Calculated properties

Ga6AlSb3As4 (space group R3m) was studied in PET-OMat-S (machine-learned potential), where its formation energy from the elements equals -0.2 eV atom⁻¹. MgZnO₂ (space group No. 156) (+1.5% equibiaxial strain in (0001)) was studied in vdW-DF-C09, where its V/N equals 12 Å^3/atom. Within r²SCAN, YScAlN₃ (space group No. 156) is found to have a direction-averaged hole mass mh (harmonic mean) of 0.436 m_0, a shear modulus (VRH average) of 120.4 GPa, a Young's modulus (Voigt–Reuss–Hill average) of 302.1 GPa, a single-crystal elastic constant C11 of 374.3 GPa and a single-crystal elastic constant C12 of 137.5 GPa. Within PET-OMat-S (machine-learned potential), MnCo₇ (space group No. 123) is found to have a V/N of 11 Å^3/atom. In experiments on unstrained Ag2ZnGeS4 (tetragonal, I-42m), the band gap is 2.5 eV. Ag₂ZnGeS₄ (space group No. 82) (+1.5% equibiaxial strain in (001), other strain components zero) was studied in HSE06@PBE, where its calculated direct gap Eg,dir equals 1.986 eV. Within PBEsol, AlCoNi (space group P3m1) (on the lattice of FeCoNi) is found to have a calculated energy band gap of 0.0 eV. In the lab, unstrained MgF2 (P42/mnm) shows a volume of 10.88 Å³/atom (diffraction). Within PET-OMAD-S (machine-learned potential), fluorite magnesium fluoride (space group No. 225) (uniaxial [110] strain of -1%) is found to have a V/N of 10 Å^3/atom. PrPd₂Sb₂ (space group No. 139) was studied in PBE+U, where its net spin moment equals 0.5 μ_B/atom.